Calculations on AlGa4NSb4 (R3m) with DFT-r2SCAN yield a volume of 25.1 Å³/atom.
Calculations on CdS (cadmium sulphide) (R3m) with DFT-PBEsol yield a volume of 24.7 Å³/atom. Measurements on CdS (F-43m) find a volume of 24.81 Å³/atom (diffraction).
With PET-OMAD-S (machine-learned potential), we obtain for In4AsSb3 (I-42m) a volume of 32.9 Å³/atom.
Calculations on Nb7Ru (Im-3m) with MACE-MPA-0 (machine-learned potential) yield a volume of 17.5 Å³/atom.
Calculations on Co (cobalt) (P4_132) (ε_biax = -4.5% in the (110) plane) with DFT-PBEsol yield a volume of 10.1 Å³/atom. Measurements on unstrained Co (Fm-3m) find a volume of 11.13 Å³/atom (diffraction).
Calculations on UAsTe (I4/mmm) with DFT-PBEsol yield a volume of 23.6 Å³/atom. In the lab, it shows a volume of 24.74 Å³/atom (diffraction).
Calculations on Ti2Mo5 (R-3m) with DFT-PBEsol yield a volume of 15.3 Å³/atom.
With DFT-r2SCAN, we obtain for Cu5PdNi2 (I4/mmm) a volume of 11.6 Å³/atom.
With DFT-PBEsol, we obtain for GeTiO3 (P4mm) a volume of 12.4 Å³/atom.
Calculations on Co2Ga2Se5 (P-3m1) with r2SCAN+rVV10 yield a volume of 20.5 Å³/atom.
Calculations on C2H9N4O4P (Cc) with rVV10 yield a volume of 9.0 Å³/atom. As measured, it has a volume of 9.31 Å³/atom (293 K, diffraction).
With DFT-r2SCAN, we obtain for BaRh2Sn (P6_3/mmc) (ε_biax = -1% in the (10-10) plane) a volume of 25.0 Å³/atom.
With vdW-DF2, we obtain for ZrMo3V2N6 (P3m1) a volume of 10.7 Å³/atom.
With MACE-MPA-0 (machine-learned potential), we obtain for CuInSn2O6 (R3) (+1% uniaxial strain along [11-20]) a volume of 12.8 Å³/atom.
Calculations on Fe3Co (Immm) with MACE-MPA-0 (machine-learned potential) yield a volume of 11.8 Å³/atom.
Calculations on Sr2CuPd3P4 (P-4m2) (ε_biax = +3% in the (001) plane) with PET-OMat-S (machine-learned potential) yield a volume of 18.7 Å³/atom.